monoclinic Si7Ge4Sn3 (No. 8), (010) in-plane biaxial strain of +3.6%, no out-of-plane cell relaxation
functional: GGA-PBE
computed electronic band gap: 0.00 eV

orthorhombic Nb7MoN8 (No. 25), +1.6% biaxial strain parallel to (010)
functional: r²SCAN
density of electronic states g(E) within roughly 0.4 eV on either side of the Fermi level: 0.210 states/eV per atom
energy difference ΔE with respect to the unstrained lattice: 11.94 meV per atom
average in-plane normal stress (+ tensile, − compressive): 11.20 GPa

monoclinic In6Se7 (No. 11), +1.6% biaxial strain parallel to (001)
functional: GGA-PBEsol
mean atomic volume: 25.7 Å³/atom
lab value: unstrained In6Se7 (P21): volume 25.55 Å³/atom (diffraction)

CsSnBrI2 perovskite (P4/mmm), +1.5% biaxial strain in the (001) plane, other dimensions held
functional: r²SCAN
avg. NN distance rNN: 3.297 Å
shortest I–X distance (X in the first shell): 3.179 Å
first-shell I bond distance (max.): 3.179 Å

HfTiS4, nanosheet
functional: HSE
computed electronic band gap: 1.26 eV

orthorhombic KLaSn2O6 (No. 38), -1% biaxial strain parallel to (010)
functional: GGA-PBE
mean atomic volume: 13.7 Å³/atom

TaNbO5 (Pmn21), +3% uniaxial strain along [001]
functional: GGA-PBEsol
mean atomic volume: 14.0 Å³/atom

monoclinic Ga3AlP2As2 (No. 8), uniaxially strained by -1.5% along [001]
functional: GGA-PBE
remark: doubtful
average electronic part of the relative permittivity: 11.23
polarization-averaged long-wavelength refractive index: 3.351

SnZnS2, nanosheet
functional: GGA-PBE
computed lowest direct band-gap energy E_dir: 1.973 eV

tetragonal CoNiSi4 (No. 123), -4.5% biaxial strain parallel to (001)
functional: GGA-PBEsol
remark: without LO-TO splitting
highest optical phonon frequency at Γ: 450 cm-1

orthorhombic Ge3Si5 (No. 25), +3% biaxial strain parallel to (001)
functional: GGA-PBEsol
unit-cell edge length a: 4.028 Å
unit-cell edge length b: 8.052 Å
length of lattice vector c: 5.383 Å
mass density: 3.408 g/cc
avg. NN distance rNN: 2.408 Å
shortest Ge–X distance (X in the first shell): 2.428 Å

low quartz (silica), -2.4% biaxial strain parallel to (0001)
functional: non-SCC DFTB (tight binding)
mean atomic volume: 11.7 Å³/atom
lab value: unstrained SiO2 (P3221): volume 12.55 Å³/atom (diffraction)

orthorhombic TiCo2NiSi2 (No. 26)
functional: GGA-PBEsol
density of electronic states g(E) within roughly 0.4 eV on either side of the Fermi level: 0.682 states/eV per atom

orthorhombic Ta2O5 (tantalum pentoxide) (No. 25), [100]–[001] shear strain: +4.5%
functional: SevenNet-0 (machine-learned potential)
remark: doubtful
energy difference ΔE with respect to the unstrained lattice: 5.341 meV per atom
shearing stress (τ): 3.062 GPa

monoclinic Ti3SiS8 (No. 12)
functional: GGA-PBEsol
enthalpy of formation: -1.03 eV/atom

La3TiO6 (Pm)
functional: MACE-MPA-0 (machine-learned potential)
arithmetic mean of the Voigt and Reuss shear moduli: 36.66 GPa
Young's modulus (Voigt–Reuss–Hill average): 98.99 GPa
Hill-averaged Poisson ratio: 0.350
longitudinal wave speed cL in a polycrystal: 5.130 km/s
isotropic aggregate VS: 2.463 km/s
Debye temperature derived from elastic moduli: 331.4 K

tetragonal InGa2N3 (No. 119), +2% axial strain along [001] at fixed cross-section
functional: GW (G0W0 from PBE)
computed electronic band gap: 1.29 eV

orthorhombic BN (boron nitride) (No. 42), +1.5% biaxial strain parallel to (010)
functional: rev-vdW-DF2
energy difference ΔE with respect to the unstrained lattice: 12.77 meV per atom
average in-plane normal stress (+ tensile, − compressive): 15.02 GPa

Pb2MoO5 (C2/m), -2% uniaxial strain along [010]
functional: LAK
computed lowest direct band-gap energy E_dir: 3.302 eV

trigonal Hf2TaC3 (No. 164)
functional: SevenNet-l3i5 (machine-learned potential)
bulk modulus B0: 266 GPa

hexagonal SnBiF (No. 187), lattice parameters set to SnSbF values
functional: GGA-PBEsol
density of electronic states g(E) within roughly 0.2 eV on either side of the Fermi level: 0.451 states/eV per atom
average electron speed at the Fermi level: 7.512 10⁵ m/s

rock-salt thulium phosphide
functional: GGA-PBEsol
remark: not the ground state
mass density: 7.836 g/cc
avg. NN distance rNN: 2.767 Å
unit-cell edge length a: 5.534 Å
average nearest-neighbor distance at the 6-coordinate P site: 2.767 Å
lab value: density 7.669 g/cm³ (X-ray), a = 5.573 Å (NaCl type)

rhombohedral LaLuO3 (lanthanum lutetium oxide) (No. 167)
functional: r²SCAN
computed electronic band gap: 4.41 eV
lab value: LaLuO3 (Pnma): optical gap 5.6 eV (at an unstated temperature, on a single crystal)

Ge8SSe7 (Pm), -2.4% uniaxial strain along [010]
functional: HSE06@PBE
computed lowest direct band-gap energy E_dir: 1.333 eV